Calculated properties

tetragonal Ca₃Cu₂Ga [P4/mmm, no. 123]
functional: DFT (PBEsol)
volume: 22.0 Å³/atom

triclinic Ba₂Ga₂TaNbO₁₀ [P-1, no. 2], +1.2% (001) biaxial strain
functional: DFT (r2SCAN)
volume: 14.5 Å³/atom

tetragonal MgYNO [P4/mmm, no. 123]
functional: hybrid DFT (HSE06)
volume: 12.6 Å³/atom

Cd2HgZnSe4 [Amm2]
functional: DFT (PBEsol)
volume: 26.8 Å³/atom

IrPt3Si8 [Pm-3m]
functional: vdW-DF2
volume: 17.7 Å³/atom

monoclinic gallium germanium telluride [C2/m, no. 12], +2.25% axial strain in the [100] direction
functional: r2SCAN+rVV10+SOC
volume: 28.0 Å³/atom

orthorhombic Nb₄Ni [Fmmm, no. 69]
functional: SevenNet-l3i5 (machine-learned potential)
remark: doubtful: it relaxed to a cell whose proportions differ from the given one's by over 8%
volume: 16.9 Å³/atom

orthorhombic GaAlSb₂ [Pmm2, no. 25]
functional: r2SCAN+D3(BJ)-ATM
volume: 28.8 Å³/atom

CaMgScIn [F-43m]
functional: optB88-vdW
volume: 25.2 Å³/atom

hexagonal HfTaB₄ [P6/mmm, no. 191]
functional: DFT (r2SCAN)
volume: 9.5 Å³/atom

orthorhombic In₂BAl₂Sb₅ [Imm2, no. 44]
functional: DFT (r2SCAN)
volume: 29.0 Å³/atom

tetragonal SiGeO₄ [I-4, no. 82], (1,1) superlattice
functional: vdW-DF-cx
volume: 14.8 Å³/atom

orthorhombic La₄CS₂ [Cmmm, no. 65]
functional: HSE03
volume: 27.7 Å³/atom

orthorhombic SrMn₂P₂ [Fmmm, no. 69]
functional: hybrid DFT (HSE06)
remark: doubtful
volume: 21.7 Å³/atom

1T-tantalum diselenide [P-3m1, no. 164]
functional: DFT (LDA)
volume: 20.3 Å³/atom
lab value: TaSe2 (P63/mmc): volume = 21.75 Å³/atom (diffraction)

8H-zinc sulphide, -3.6% (10-10) biaxial strain
functional: DFT (PBEsol)
volume: 18.4 Å³/atom
lab value: unstrained ZnS (8-layer polytype, P63mc): volume = 19.71 Å³/atom (diffraction)

monoclinic Al₅N₃As₂ [Cm, no. 8]
functional: hybrid DFT (HSE06)
volume: 14.3 Å³/atom

tetragonal Hg₂SnSiAs₄ [I-4, no. 82]
functional: Hartree-Fock+SOC
volume: 27.0 Å³/atom

monoclinic Au₂CdSiSeTe₃ [Cm, no. 8]
functional: hybrid DFT (HSE06)
volume: 29.4 Å³/atom

beta-MoNi₄, -1.5% (001) biaxial strain
functional: HISS
volume: 11.0 Å³/atom
lab value: unstrained MoNi4 (I4/m): volume = 11.66 Å³/atom (diffraction)

tetragonal Al₃PTe₂ [I4/mmm, no. 139]
functional: TM
volume: 21.9 Å³/atom

cubic ScPdCuSn [F-43m, no. 216]
functional: r2SCAN+SOC
volume: 16.9 Å³/atom

tetragonal Zr₃PdZn₂ [P4/mmm, no. 123]
functional: MACE-MPA-0 (machine-learned potential)
volume: 18.6 Å³/atom

cubic FrCdI₃ [Pm-3m, no. 221]
functional: LDA+SOC
volume: 39.2 Å³/atom